Simulation summary

SnGe2O6 in C2/c, (001) surface, 10.6 Å film; LAK; ionization potential 7.6 eV
Si2CGe(010) surface in Cm, film 6.8 angstroms in thickness; DFT-LDA; ionization potential 5.2 eV
Ga3N2As(100) surface in Imm2, film 6.9 angstroms in thickness; DFT-LDA; ionization potential 5.4 eV
GeSi5(11-20) surface in P3m1, H-terminated 5.8 Å slab; DFT (PBEsol); ionization potential 4.8 eV
GeSiO4(010) surface in Cmmm, film 12.3 angstroms in thickness; DFT (PBEsol); ionization potential 7.8 eV
aluminum antimonide (AlSb) in F-43m, (110) surface plane, film 13.1 angstroms in thickness; DFT (PBE); ionization potential 4.8 eV [experiment: ionisation energy 5.22 eV ((110) face)]
TiAg2BaSe4(001) surface in I222, film 4.2 angstroms in thickness; DFT (PBEsol); ionization potential 5.6 eV
antimony trisulfide (Sb2S3) in Pnma, sheet, 1-layer; PBE+D3; ionization potential 5.3 eV
w-indium nitride(10-10) surface, film 6.2 angstroms in thickness; RPBE; ionization potential 5.0 eV
Ga2TeSe in P6_3mc, sheet, 1-layer; SCAN (remark: doubtful); ionization potential 5.7 eV
Mg4SiGe(101) surface in P4/mmm, film 14.5 angstroms in thickness; DFT-LDA; ionization potential 3.4 eV
Cd2SeTe(11-20) surface in R3m, film 6.7 angstroms in thickness; DFT (PBE); ionization potential 5.4 eV
chalcopyrite copper indium sulfide(110) surface in I-42d, film 3.9 angstroms in thickness; r2SCAN meta-GGA; ionization potential 5.6 eV [experiment: CuInS2 (I-42d): ionisation energy 5.05 eV]
AlSc3N4(11-20) surface in R-3m, film 7.7 angstroms in thickness; DFT (PBEsol); ionization potential 3.4 eV
Sn2GeSi(11-20) surface in R3m, H-terminated 6.5 Å slab; RPBE; ionization potential 4.6 eV
magnesium germanium nitride (MgGeN2) in R3m, (11-20) surface plane, film 8.0 angstroms in thickness; DFT-LDA; ionization potential 5.2 eV